AgAl4 in I4/mmm, #139 was studied in EAM (force field), where its atomic volume equals 16.6 A^3/atom.
Within r2SCAN meta-GGA, Zr2Ni in I4/mcm, #140 (1.5 GPa) is found to have an atomic volume of 18.1 A^3/atom. As measured, Zr2Ni (I4/mcm) at ambient pressure has a volume of 18.32 Å³/atom (diffraction).
2H-germanium (3 GPa) was studied in DFT (PBEsol), where its atomic volume equals 21.9 A^3/atom. Experimentally, Ge (Fd-3m) at ambient pressure has a volume of 22.63 Å³/atom (298 K, diffraction).
Within DFT (PBEsol), β-cristobalite silica in I-42d, #122 (2 GPa) is found to have an atomic volume of 13.9 A^3/atom. When SiO2 (P3221) at ambient pressure is measured, the volume is 12.56 Å³/atom (diffraction).